Crystal; Space group; Case; Method; Remark; Result; measured
S3SnSr; Pnma; +1.5% strain applied along the [100] axis; DFT-PBEsol; -; effective mass of electrons 0.55 m₀; -
Sb2Se2Te; -; atomically thin sheet, -1.5% in-plane biaxial strain; MACE-MPA-0 (machine-learned potential); without LO-TO splitting; ω_max(Γ) 201 cm^-1; -
Ga4S2SeTe; Fmm2; -; SevenNet-0 (machine-learned potential); -; atomic volume 25.5 Å3/atom; -
O5TiW; Pmm2; -; DFT-r2SCAN; doubtful: it includes the strain energy of another functional's geometry; ΔE_f -2.63 eV/atom; -
rhombohedral Sb2Se3; -; -; DFT (LDA); -; atomic volume 25.6 Å3/atom; Sb2Se3 (Pnma): volume 26.92 Å³/atom (diffraction)
N4Nb3Ta; C2; applied [100]–[001] shear of +1.5%; rVV10; -; computed smallest direct gap 0.624 eV; -
Al2HfO6Pb; P4/mmm; -; MACE-MPA-0 (machine-learned potential); -; "elastic modulus C44 116.8 GPa; Poisson's ratio (Voigt–Reuss–Hill average) 0.249; longitudinal sound velocity v_l (polycrystalline) 6.022 km s⁻¹; v_t (polycrystal) 3.482 km s⁻¹; θ_D^el 524.8 K"; -
Al3NPAs; Imm2; -; DFT-PBEsol; -; "calculated density 3.260 g/cm3; mean NN distance 2.182 Å; unit-cell parameter a 3.688 Å; b-axis lattice constant 3.693 Å; c lattice constant 15.02 Å"; -